Computed values

We ran HSE on AgCuHgGeSe4 [Ama2] (+2.4% uniaxial strain along [100]) and found that its density of states within about 0.4 eV of the Fermi energy is 0.296 states/eV per atom.
We ran MS-B86bl on BaAg2SiO3Se [Cmm2, No. 35] (+1% biaxial strain in the (100) plane) and found that its calculated direct band gap is 0.692 eV.
When lead tetragermanate [C2, No. 5] is calculated with GW (G0W0 from HSE06), the calculated VBM–CBM gap is 6.1 eV.
When C2N2Te4 [P2_1/c, No. 14] is calculated with HSE06+D3(BJ), the calculated direct band gap is 1.848 eV and the harmonic mean of the directional hole effective masses is 0.739 m_e.
We ran r²SCAN on ScZr2In3 [Cmmm, No. 65] (-3.6% biaxial strain in the (010) plane) and found that its longest Sc bond length in the first coordination shell is 3.166 Å and its ε⊥ (normal to the (010) plane) is 3.401 %.
Experiment gives C4H6N4O4 (R-3) a volume of 9.41 Å³/atom (293 K, diffraction). When C4H6N4O4 [R-3, No. 148] is calculated with SCAN+rVV10, the V/N is 9 Å³ per atom.
When NiAgF4 [Cmmm, No. 65] is calculated with vdW-DF-C09, the density of states within about 0.2 eV of the Fermi energy is 0.517 states/eV per atom, the spin polarization near the Fermi level is 13.79 % and the max. atomic spin moment ms is 1.110 μ_B.
When NbW2Mo8 [C2/m, No. 12] is calculated with HSE03, the V/N is 16 Å³ per atom.